First-principles data

- CaMn$_{2}$O$_{4}$ marokite: HSE06+D3 spin moment of Mn 3.25 μB; vs expt.: ordered moment 3.6 μB (orthorhombic, for Mn, 4.2 K)
- MnNi [P4/mmm]: vdW-DF2 spin moment of Mn 3.17 μB, spin moment of Ni 0.00 μB; vs expt.: MnNi (CuAu type, P4/mmm): ordered moment 3.8 μB (for Mn, 0 K)
- tetragonal Mn2Sb [P4/nmm]: PBE+D3 spin moment of Mn 3.15 μB; vs expt.: ordered moment 2.1 μB (for Mn, site I, neutron diffraction)
- Mn$_{3}$Ta$_{2}$O$_{8}$ (manganese tantalum oxide) [I4$_{1}$/a]: optB88-vdW spin moment of Mn 4.08 μB
- L21 Cu$_{2}$InMn: r2SCAN spin moment of Mn 4.00 μB
- orthopyroxene-type GeMnO$_{3}$: optB88-vdW spin moment of Mn 4.03 μB; vs expt.: ordered moment 4.27 μB (orthopyroxene (enstatite type), for Mn, 1.1 K, second Mn sublattice, neutron diffraction)
- MnV2O4 [Fd-3m]: PBE+D3 (remark: D3 may have made this false) spin moment of Mn 3.63 μB, spin moment of V 1.30 μB; vs expt.: ordered moment 4.2 μB (for Mn, roughly, at 5 K, by neutron diffraction, on a powder), ordered moment 1.3 μB (for V, roughly, at 5 K, by neutron diffraction, on a powder)
- Mn$_{3}$B$_{4}$ (manganese boride) [Immm]: PBE+D3 spin moment of Mn 1.58 μB; vs expt.: ordered moment 0.44 μB (powder, for Mn, Mn at 4(g) site, neutron diffraction)
- spinel Mn$_{2}$O$_{4}$Zn: AM05 spin moment of Mn 3.04 μB
- rock-salt MnO: PBE+D3 (remark: D3 may have made this false) spin moment of Mn 4.06 μB; vs expt.: ordered moment 5 μB (for Mn, neutron diffraction)
- rutile F$_{2}$Mn [P4$_{2}$/mnm]: PBE0 spin moment of Mn 4.27 μB; vs expt.: ordered moment 5 μB (rutile, for Mn)
- Mn$_{2}$O$_{3}$ (manganese oxide) [Pbca]: PBE0 spin moment of Mn 3.36 μB; vs expt.: ordered moment 4.2 μB (for Mn, 2 K, neutron powder diffraction)
- CdI2-type I$_{2}$Mn: BLYP (remark: it relaxed far from the starting structure) spin moment of Mn 4.45 μB; vs expt.: ordered moment 4.6 μB (trigonal, for Mn, 1.3 K)
- Heusler MnPd$_{2}$Sn: r2SCAN+rVV10 spin moment of Mn 4.18 μB; vs expt.: ordered moment 4.23 μB (for Mn, magnetic and neutron diffraction study)
- hexagonal Mn$_{5}$Si$_{3}$ [P6$_{3}$/mcm]: r2SCANh spin moment of Mn 3.50 μB; vs expt.: ordered moment 2.3 μB (for Mn, the largest of the sites' moments)
- full-Heusler AlMn$_{2}$V: LDA spin moment of Mn 1.14 μB, spin moment of V 0.44 μB; vs expt.: ordered moment 1.5 μB (L21, for Mn, 298 K, neutron powder diffraction), ordered moment 0.9 μB (for V, by neutron diffraction)
- Nowotny chimney-ladder Mn$_{15}$Si$_{26}$: PBE0 spin moment of Mn 2.92 μB
- AlB2-type MnB2 [P6/mmm]: HSE06 spin moment of Mn 3.53 μB; vs expt.: ordered moment 2.6 μB (for Mn, by neutron diffraction)
- Mn-Pd compound MnPd [Pm$\bar{3}$m]: r2SCANh spin moment of Mn 4.31 μB; vs expt.: MnPd (CuAuI type, P4/mmm): ordered moment 4.4 μB (for Mn, 298 K, neutron diffraction)
- α-AsMn: LAK spin moment of Mn 3.99 μB, spin moment of As 0.20 μB; vs expt.: ordered moment 3.4 μB (NiAs type, for Mn), ordered moment 0.23 μB (NiAs type, for As, induced, antiparallel to Mn moment, neutron diffraction)
- Mn-Sn compound Mn$_{3}$Sn [P6$_{3}$/mmc]: r2SCAN+D3 spin moment of Mn 3.79 μB; vs expt.: ordered moment 3 μB (for Mn, by neutron diffraction)
- hausmannite (Mn$_{3}$O$_{4}$): PBEsol spin moment of Mn 3.63 μB; vs expt.: ordered moment 3.78 μB (hausmannite, for Mn, 29 K, tetrahedral A site)
- sursassite (Al$_{3}$H$_{3}$Mn$_{2}$O$_{14}$Si$_{3}$): r2SCAN0 spin moment of Mn 4.31 μB
- Heusler GaMnRu$_{2}$: BEEF-vdW spin moment of Mn 2.72 μB